First-principles data

compound, symmetry, system, method, remark, result, measured
Ag2Hg, P-6m2, -, PBE+D3(BJ), -, electronic density of states near the Fermi level (within about 0.2 eV) 0.295 states/eV per atom; ΔE (vs. P6/mmm phase) -24.03 meV per atom, -
indium germanate, "Fd-3m, cubic", -, r2SCAN+D3(BJ), -, CBM effective mass 0.22 m_0, -
Ge5Si9, "R3m, rhombohedral", uniaxial strain ε = -1.5% along [0001], LDA, -, CBM effective mass 0.27 m_0, -
manganese telluride, "P63/mmc, hexagonal", "(11-20) biaxial strain, ε = +1%", r2SCAN, -, largest local spin magnetic moment μ_spin 4.024 μ_B, "MnTe (P63/mmc): ordered moment 4.62 μB (for Mn, at 2 K, by neutron diffraction, on a single crystal)"
Mg3CdZn4O8, "Pm, monoclinic", "(001) biaxial strain, ε = +2.4%", r2SCAN+D4, -, calculated electronic band gap 1.81 eV, -
TiRu2In, "P4/mmm, tetragonal", -, PET-MAD-S 1.6 (machine-learned potential), -, formation energy per atom -0.45 eV per atom, -
ordered Zr0.5Ti0.5O2, "P21212, orthorhombic", "(010) biaxial strain, ε = -0.5%", PET-OMat-S (machine-learned potential), -, strain energy 0.554 meV per atom; mean biaxial stress (tension positive) -1.548 GPa, -
ordered In0.5Ga0.5P, "P3m1, trigonal", "P3m1 site ordering, fraction of unlike pairs = 12%", WC, doubtful: it includes the strain energy of another functional's geometry, relative energy taking the P3m1 atomic ordering with 25% unlike-species pairs as zero -0.219 meV per atom, -